First-principles data

| Compound | Symmetry | System | Theory | Volume [A^3/atom] | observed |
|---|---|---|---|---|---|
| SnSb2Te4 | R-3m, no. 166 | -1.2% isotropic strain within the (0001) plane | r²SCAN+rVV10 | 32.3 | unstrained SnSb2Te4 (R-3m): volume = 31.94 Å³/atom (diffraction) |
| SrCaSb | I4/mmm, no. 139 | - | LDA+SOC | 31.9 | - |